cubic Ca3Li in Pm-3m was studied in PET-OMAD-S (machine-learned potential) (remark: doubtful: the cell and its end members may not have kept one structure), where its enthalpy of mixing ΔH_mix with respect to pure Fm-3m calcium and Fm-3m lithium equals 56.17 meV atom⁻¹.
When HgS (P3121) is measured, the volume is 23.55 Å³/atom (diffraction). Within PET-OMAD-S (machine-learned potential), trigonal HgS in P3_121 is found to have a volume per atom of 20 A^3/atom.